[r²SCAN, with HSE06's ε∞] BaGd2ZnO5 [Pnma]: ε(0) = 21.3; vs measured: static permittivity 17.2 (ceramic, at 9.8 GHz)
[PBE+U] europium manganite (EuMnO3) [Pnma]: bulk modulus B_0 = 143 GPa; vs measured: bulk modulus 170 GPa (orthorhombic perovskite, 300 K, synchrotron powder XRD in diamond anvil cell)
[HSEsol] zircon-type thulium phosphate: C33 = 417 GPa, C44 = 88.7 GPa, C66 = 23.0 GPa; vs measured: C44 67 GPa (zircon, earlier measurement), C66 16 GPa (zircon, earlier measurement)
[r²SCAN0] lorándite TlAsS2, on the r2SCAN+rVV10 structure: theoretical bandgap energy = 3.00 eV; vs measured: band gap 1.8 eV (lorandite)
[PBEsol] defect chalcopyrite zinc thiogallate: a = 5.258 Å, lattice parameter c = 10.336 Å; vs measured: a = 5.274, c = 10.44 Å (defect chalcopyrite, 298 K, structure uncertain)
[RPBE] Cs2In2(Te4O10)(TeO3)2 [P-1]: ΔE_f = -1.14 eV atom⁻¹
[LDA] α-vanadium(V) oxide: a = 3.519 Å, unit-cell parameter b = 11.600 Å, lattice parameter c = 3.985 Å; vs measured: a = 3.564, b = 11.512, c = 4.368 Å (292 K, diffraction, on the paper's own axes)
[HSE06] zinc blende beryllium sulfide: ΔE_f = -1.20 eV atom⁻¹; vs measured: formation enthalpy -56 kcal/mol, or -1.21 eV/atom (zincblende, 298.15 K, solution calorimetry)
[r²SCAN-L] UAl3 [Pm-3m] (remark: in its own antiferromagnetic order): net magnetic moment μ = 0.00 μ_B/atom
[PBE+D3] Fe3Al2Si4 [Cmcm]: ΔE_f = -0.52 eV atom⁻¹
[PBE0] thortveitite-type manganese(II) pyrophosphate: μ_spin(Mn) = 4.27 μ_B
[QSGW with the vertex] chalcopyrite CdGeP2 [I-42d], on the r2SCAN structure: theoretical smallest valence-to-conduction band separation at the same k-point = 1.68 eV; vs measured: band gap 1.8 eV (chalcopyrite, 298 K)
[AM05] CsBi4Te6 [C2/m]: ΔE_f = -0.36 eV atom⁻¹
[LAK] KAl3(SO4)2(OH)6 [R-3m]: bulk modulus B_0 = 72 GPa
[vdW-DF-cx] K2CuGa3Se6 [C2/c]: a = 11.015 Å, unit-cell parameter b = 11.033 Å, lattice parameter c = 20.833 Å, β = 97.62 deg
[rev-vdW-DF2] RuO2 [P42/mnm] (remark: without LO-TO splitting): highest optical phonon frequency at Γ = 701 1/cm; vs measured: highest zone-centre phonon 715 cm⁻¹ (rutile, B2g, highest of Raman-active modes only, Raman scattering)
[B3LYP] molybdenum diiodide (MoI2) [Cmce] (remark: it relaxed far from the starting structure): net magnetic moment μ = 0.00 μ_B/atom
[LAK] orthorhombic holmium cobaltite: average volume per atom = 10.5 Å^3/atom; vs measured: volume 10.27 Å³/atom (diffraction)
[AM05] Yb2Ti2O7 [Fd-3m]: a = 10.011 Å; vs measured: a = 10.03 Å (pyrochlore)
[HSE06+D3] strontium magnesium fluoride (SrMgF4) [P21]: theoretical smallest valence-to-conduction band separation at the same k-point = 9.19 eV
[LDA] tricobalt tetrasulfide (Co3S4) [Fd-3m]: ΔE_f = -0.65 eV atom⁻¹; vs measured: formation enthalpy -359.2 kJ/mol (298 K)
[r²SCAN0] cubic dysprosia, on the r2SCAN structure (remark: 4f levels left out): theoretical bandgap energy = 6.51 eV; vs measured: band gap 5.0 eV
[PBE0] L10 platinum manganese (remark: in its own antiferromagnetic order): net magnetic moment μ = 0.00 μ_B/atom
[LDA] α-strontium phosphate: ΔE_f = -3.27 eV atom⁻¹; vs measured: formation enthalpy -985.4 kcal/mol (298 K)
[MS2] bismuth copper oxyselenide (BiCuOSe) [P4/nmm]: a = 3.896 Å, lattice parameter c = 8.923 Å; vs measured: a = 3.921, c = 8.913 Å (298 K)
[RPBE] scheelite-type sodium periodate: ΔE_f = -0.48 eV atom⁻¹; vs measured: formation enthalpy -429.28 kJ/mol, or -0.74153 eV/atom (298 K)
[LDA] YbAgGe [P-62m]: rigidity modulus μ of the isotropic aggregate = 40.5 GPa, polycrystalline Young's modulus E = 106 GPa, Poisson's ratio of a randomly oriented polycrystal = 0.305, C11 = 134 GPa, C12 = 57.9 GPa, C13 = 77.2 GPa; vs measured: C11 61.8 GPa (ZrNiAl type, single crystal, 4.2 K, ultrasonic phase comparison)
[HSE06+D3] beta-GaS [P63/mmc]: average volume per atom = 20.9 Å^3/atom; vs measured: volume 21.57 Å³/atom (diffraction)
[CAM-B3LYP] defect chalcopyrite cadmium indium telluride, on the r2SCAN+rVV10 structure: theoretical bandgap energy = 3.94 eV; vs measured: band gap 1.15 eV (indirect)
[revPBE] GdNi [Cmcm]: average volume per atom = 21.2 Å^3/atom; vs measured: volume 20.62 Å³/atom (diffraction)
[optB86b-vdW] Rb2CuVS4 [Fddd]: a = 5.416 Å, unit-cell parameter b = 13.205 Å, lattice parameter c = 23.185 Å; vs measured: a = 5.448, b = 13.31, c = 23.431 Å (X-ray diffraction, on the paper's own axes)
[HSEsol] cubic CaTiO3 [Pm-3m]: average volume per atom = 11.1 Å^3/atom; vs measured: CaTiO3 (Pnma): volume 11.18 Å³/atom (diffraction)